Experimentally, KFeSe2 (C2/c) has a Néel temperature of 310 K.
Q: What does r2SCAN linear response, Monte Carlo give for KFeSe2 (space group C2/c) (transition: Néel)?
A: The Néel temperature by linear response is 337 K.

Task: estimate the r2SCAN linear response, Monte Carlo result for tetragonal F₆NiPtRb₂ (space group #123).
Answer: Néel temperature by linear response 510 K